How well do first-principles methods describe C12H12F6N4Si (P-1)?

### Volume
| source | value | notes |
|---|---|---|
| r2SCAN+rVV10 | 8.9 Å³/atom | calculated |
| measured | 9.23 Å³/atom | 293 K, diffraction |